Simulation summary

AlTi$_{15}$O$_{32}$ (#5) was studied in r2SCAN+U (remark: the magnetic order is undecided), where its max. atomic moment equals 0.33 μ_B, its spontaneous magnetization equals 0.02 T and its E(lowest non-FM order) − E(FM) equals 0.0 meV per magnetic atom.
Within r2SCAN, tetragonal Nb6AlBi (No. 123) is found to have a max. atomic moment of 0.64 μ_B, a spontaneous magnetization of 0.00 T, a spin polarization ratio at the Fermi energy (absolute value) of 0.00 % and an E(lowest non-FM order) − E(FM) of -34 meV per magnetic atom.
Ba$_{4}$Ge$_{3}$Bi (#38) was studied in r2SCAN+rVV10 (remark: the magnetic order is undecided), where its max. atomic moment equals 0.04 μ_B, its spontaneous magnetization equals 0.02 T and its spin polarization ratio at the Fermi energy (absolute value) equals 6 %.
Ba4Mn4MoO3(PO4)(P2O7)3 (P1) was studied in r2SCAN+U (remark: the magnetic order is undecided), where its max. atomic moment equals 4.22 μ_B, its spontaneous magnetization equals 0.02 T and its E(lowest non-FM order) − E(FM) equals -3 meV per magnetic atom.
Within r2SCAN+U+rVV10, Fe$_{6}$O$_{7}$ (#5) is found to have a max. atomic moment of 3.63 μ_B, a spontaneous magnetization of 0.00 T and an E(lowest non-FM order) − E(FM) of -91.6 meV per magnetic atom.
Within r2SCAN+U, 6H-BaFeO$_{3}$ (#194) (remark: the magnetic order is undecided) is found to have a max. atomic moment of 3.80 μ_B, a spontaneous magnetization of 0.00 T, a spin polarization ratio at the Fermi energy (absolute value) of 0.00 % and an E(lowest non-FM order) − E(FM) of -7 meV per magnetic atom. When BaFeO3 (cubic perovskite, Pm-3m) is measured, the saturation moment per atom is 0.7 μB (powder, in a saturating field, magnetisation).
Within r2SCAN+rVV10, TiVTe$_{2}$ (#164) is found to have a max. atomic moment of 2.48 μ_B, a spontaneous magnetization of 0.00 T and an E(lowest non-FM order) − E(FM) of -64 meV per magnetic atom.
half-Heusler NbCoSb was studied in r2SCAN+rVV10, where its max. atomic moment equals 0.62 μ_B, its spontaneous magnetization equals 0.22 T, its spin polarization ratio at the Fermi energy (absolute value) equals 90 % and its E(lowest non-FM order) − E(FM) equals 18 meV per magnetic atom.
Within r2SCAN+U, MnFeMoSb2(PO4)6 (R3) (remark: the magnetic order is undecided) is found to have a max. atomic moment of 4.39 μ_B, a spontaneous magnetization of 0.08 T and an E(lowest non-FM order) − E(FM) of -6 meV per magnetic atom.
PdOsO$_{4}$ (#65) was studied in r2SCAN, where its max. atomic moment equals 0.35 μ_B, its spontaneous magnetization equals 0.00 T, its spin polarization ratio at the Fermi energy (absolute value) equals 0.00 % and its E(lowest non-FM order) − E(FM) equals -9 meV per magnetic atom.
Lu$_{7}$Pd$_{6}$ (#25) was studied in r2SCAN+rVV10 (remark: the magnetic order is undecided), where its max. atomic moment equals 0.20 μ_B, its spontaneous magnetization equals 0.00 T, its spin polarization ratio at the Fermi energy (absolute value) equals 0.00 % and its E(lowest non-FM order) − E(FM) equals -1 meV per magnetic atom.
Within r2SCAN, Li$_{47}$MoO$_{24}$ (#6) (remark: the magnetic order is undecided) is found to have a max. atomic moment of 1.57 μ_B, a spontaneous magnetization of 0.06 T and an E(lowest non-FM order) − E(FM) of -0.7 meV per magnetic atom.
Within r2SCAN+U, SrCa$_{8}$Cu$_{7}$F$_{32}$ (#47) (remark: the magnetic order is undecided) is found to have a max. atomic moment of 0.81 μ_B, a spontaneous magnetization of 0.02 T and an E(lowest non-FM order) − E(FM) of -1 meV per magnetic atom.
Fe$_{9}$Co$_{2}$Cu (#123) was studied in r2SCAN, where its max. atomic moment equals 2.96 μ_B, its spontaneous magnetization equals 2.35 T, its spin polarization ratio at the Fermi energy (absolute value) equals 57 % and its E(lowest non-FM order) − E(FM) equals 7 meV per magnetic atom.
Within r2SCAN, AgTi$_{3}$Se$_{6}$ (#162) (remark: the magnetic order is undecided) is found to have a max. atomic moment of 0.24 μ_B, a spontaneous magnetization of 0.00 T and an E(lowest non-FM order) − E(FM) of -1 meV per magnetic atom.
Ni$_{5}$InS$_{2}$ (#139) was studied in r2SCAN (remark: the magnetic order is undecided), where its max. atomic moment equals 0.28 μ_B, its spontaneous magnetization equals 0.00 T, its spin polarization ratio at the Fermi energy (absolute value) equals 0.00 % and its E(lowest non-FM order) − E(FM) equals -1 meV per magnetic atom.
Ca7Cu16NiO32 (P2) was studied in HSEsol (remark: the magnetic order is undecided), where its max. atomic moment equals 1.70 μ_B and its spontaneous magnetization equals 0.04 T.
Ni$_{29}$Ir$_{2}$O$_{32}$ (#12) was studied in r2SCAN+U, where its max. atomic moment equals 1.67 μ_B, its spontaneous magnetization equals 0.12 T and its E(lowest non-FM order) − E(FM) equals -96 meV per magnetic atom.
MnFeSi (#62) was studied in r2SCAN, where its max. atomic moment equals 3.14 μ_B, its spontaneous magnetization equals 1.60 T, its spin polarization ratio at the Fermi energy (absolute value) equals 42 % and its E(lowest non-FM order) − E(FM) equals 129.4 meV per magnetic atom.
Within r2SCAN, CrO$_{2}$ (#205) is found to have a max. atomic moment of 2.04 μ_B, a spontaneous magnetization of 0.89 T, a spin polarization ratio at the Fermi energy (absolute value) of 100 % and an E(lowest non-FM order) − E(FM) of 212 meV per magnetic atom. As measured, CrO2 (rutile, P42/mnm) has a saturation magnetisation of 0.647 T (293 K).
Within r2SCAN, Co2NiSn3 (P6/mmm) is found to have a max. atomic moment of 1.13 μ_B, a spontaneous magnetization of 0.00 T, a spin polarization ratio at the Fermi energy (absolute value) of 0.00 % and an E(lowest non-FM order) − E(FM) of -6 meV per magnetic atom.
Ti$_{2}$TaMnCo$_{4}$ (#123) was studied in r2SCAN, where its max. atomic moment equals 3.60 μ_B, its spontaneous magnetization equals 0.85 T, its spin polarization ratio at the Fermi energy (absolute value) equals 74 % and its E(lowest non-FM order) − E(FM) equals 43 meV per magnetic atom.
Ba$_{8}$Cu$_{3}$(HAsO$_{4}$)(AsO$_{4}$)$_{6}$(SO$_{4}$) (#1) was studied in r2SCAN+U (remark: the magnetic order is undecided), where its max. atomic moment equals 0.71 μ_B, its spontaneous magnetization equals 0.01 T and its E(lowest non-FM order) − E(FM) equals -7 meV per magnetic atom.
Y$_{4}$Ga$_{3}$Te (#63) was studied in r2SCAN (remark: the magnetic order is undecided), where its max. atomic moment equals 0.12 μ_B, its spontaneous magnetization equals 0.05 T and its spin polarization ratio at the Fermi energy (absolute value) equals 16 %.
Within HSE06, Sr$_{3}$Gd(BO$_{3}$)$_{3}$ (#148) (remark: the magnetic order is undecided) is found to have a max. atomic moment of 6.89 μ_B, a spontaneous magnetization of 0.00 T and an E(lowest non-FM order) − E(FM) of 0.0 meV per magnetic atom.
Pd3Cu2 (P4/mmm) was studied in r2SCAN (remark: the magnetic order is undecided), where its max. atomic moment equals 0.19 μ_B, its spontaneous magnetization equals 0.05 T, its spin polarization ratio at the Fermi energy (absolute value) equals 33 % and its E(lowest non-FM order) − E(FM) equals 0.0 meV per magnetic atom.
MnN (#75) was studied in r2SCAN, where its max. atomic moment equals 3.46 μ_B, its spontaneous magnetization equals 0.07 T, its spin polarization ratio at the Fermi energy (absolute value) equals 5 % and its E(lowest non-FM order) − E(FM) equals -127 meV per magnetic atom. Experiment gives MnN (theta-MnN, tetragonally distorted NaCl type, I4/mmm) an ordered moment of 3.3 μB (for Mn, 300 K, neutron powder diffraction).
BaIrF6 (R-3) was studied in HSE06 (remark: the magnetic order is undecided), where its max. atomic moment equals 0.53 μ_B, its spontaneous magnetization equals 0.10 T and its E(lowest non-FM order) − E(FM) equals 0.0 meV per magnetic atom.
Within r2SCAN, Sc3Zr4Pd4 (I4/mmm) (remark: the magnetic order is undecided) is found to have a max. atomic moment of 0.39 μ_B, a spontaneous magnetization of 0.09 T, a spin polarization ratio at the Fermi energy (absolute value) of 17 % and an E(lowest non-FM order) − E(FM) of 0.0 meV per magnetic atom.
Hg$_{11}$TcTe$_{4}$S$_{8}$ (#1) was studied in r2SCAN+rVV10, where its max. atomic moment equals 2.94 μ_B, its spontaneous magnetization equals 0.00 T, its spin polarization ratio at the Fermi energy (absolute value) equals 0.00 % and its E(lowest non-FM order) − E(FM) equals -44 meV per magnetic atom.
bixbyite Gd$_{2}$O$_{3}$ was studied in r2SCAN (remark: the magnetic order is undecided), where its max. atomic moment equals 6.86 μ_B, its spontaneous magnetization equals 0.00 T and its E(lowest non-FM order) − E(FM) equals -5 meV per magnetic atom.
MnSn2 (I4/mcm) was studied in r2SCAN+rVV10, where its max. atomic moment equals 3.51 μ_B, its spontaneous magnetization equals 0.00 T, its spin polarization ratio at the Fermi energy (absolute value) equals 0.00 % and its E(lowest non-FM order) − E(FM) equals -87.3 meV per magnetic atom. In experiments on MnSn2 (I4/mcm), the ordered moment is 2.36 μB (CuAl2 (C16) type, for Mn, 77 K, neutron diffraction).